Calculated properties

LDA run on titanium tritelluride (TiTe3) in No. 123, constrained to the SnTe3 lattice (remark: doubtful) finished: ⟨vF⟩ = 3.409 10⁵ m/s
PBEsol run on rocksaline MgWN2, (0001) biaxial strain, ε = +1% finished: volume per atom = 9.8 Å^3/atom
PBEsol+D3 run on MgCd2HgS4 (magnesium cadmium mercury sulfide) in No. 156 finished: formation enthalpy = -0.82 eV atom⁻¹
SevenNet-l3i5+D3(BJ) (machine-learned potential) run on C8H19AlCl2N2 in No. 4 finished: formation enthalpy = -0.33 eV atom⁻¹
r2SCAN run on NaSrRhF6 (sodium strontium rhodium fluoride) in No. 149, +2.4% equibiaxial strain in (0001), other strain components zero finished: calculated energy band gap = 2.62 eV
PBEsol run on In2Ga2NSb3 in P4mm (remark: doubtful: the cells may differ in a second way, such as a distortion that only some of them made, so their differences needn't come from the stated change) finished: D(E) averaged from about 0.2 eV below to about 0.2 eV above EF = 0.497 states/eV per atom
PBEsol run on Cs2MoOCl5 in I4mm finished: volume per atom = 29.0 Å^3/atom
r2SCAN run on Ti2PtCuAl2 in P-6m2, -1.6% uniaxial strain along [1-100] finished: cell parameter a = 4.299 angstrom, c-axis lattice parameter = 5.521 angstrom, volumetric mass density = 7.598 g/cm^3, average nearest-neighbor distance ⟨dNN⟩ = 2.568 angstrom, shortest Al–neighbor distance in the first coordination shell = 2.476 angstrom, longest Al–X distance (X = first-shell neighbor) = 2.864 angstrom
PBEsol run on intermetallic Fe2AuNi4 in No. 44 finished: formation enthalpy = 0.04 eV atom⁻¹
sX-LDA run on Cs2KVBr6 (cesium potassium vanadium bromide) in No. 225, ferromagnetic configuration finished: maximum spin magnetic moment on a single atom = 2.084 Bohr magnetons
PBEsol run on LiGeBiSe3 in No. 156, ordered P3m1 structure with 50% unlike-atom pairs finished: formation enthalpy = -0.55 eV atom⁻¹
PET-OMAD-S (machine-learned potential) run on LiCdInTe2Se in No. 1, ordered P1 structure with 56% unlike-atom pairs finished: volume per atom = 30.6 Å^3/atom
HSE06 run on Mg2SiTe4 in No. 121 finished: formation enthalpy = -0.61 eV atom⁻¹
r2SCAN+D3(BJ) run on dimorphite (tetraarsenic trisulfide) in No. 62 finished: volume per atom = 26.4 Å^3/atom; vs lab value: volume 26.28 Å³/atom (diffraction)
PET-OMAD-S (machine-learned potential) run on Ba4Ge in I4/m finished: frequency of the lowest Γ-point optical mode (negative values denote imaginary frequencies) = 39.23 cm-1
GAM run on intermetallic Hf7Co6 in No. 166 finished: volume per atom = 16.1 Å^3/atom